DFT results

At the PBEsol+U level, wurtzite ZnSe (P63mc) (+1% uniaxial strain along [11-20], other dimensions held) (remark: without LO-TO splitting) shows a maximum zone-center phonon frequency (no LO-TO splitting) of 211 1/cm. In experiments on unstrained ZnSe (zinc blende, F-43m), the highest zone-centre phonon is 205 cm⁻¹ (powder, 300 K, Raman scattering). According to HSE06+D3(BJ), 2H-tantalum disulfide (P6$_{3}$/mmc, no. 194) (+1.5% uniaxial strain parallel to [1$\bar{1}$00]) (remark: without LO-TO splitting) has a maximum zone-center phonon frequency (no LO-TO splitting) of 421 1/cm. Experimentally, unstrained TaS2 (2H, P63/mmc) has a highest zone-centre phonon of 404 cm⁻¹ (single crystal, 300 K, Raman spectroscopy). At the r2SCAN+D3(BJ) level, Cu2InGaSe4 (I-4) (remark: without LO-TO splitting) shows a maximum zone-center phonon frequency (no LO-TO splitting) of 313 1/cm. According to MACE-MPA-0 (machine-learned potential), La$_{4}$Se$_{3}$Sn (I4/mmm, no. 139) (+1.6% uniaxial strain parallel to [100]) (remark: without LO-TO splitting) has a maximum zone-center phonon frequency (no LO-TO splitting) of 159 1/cm.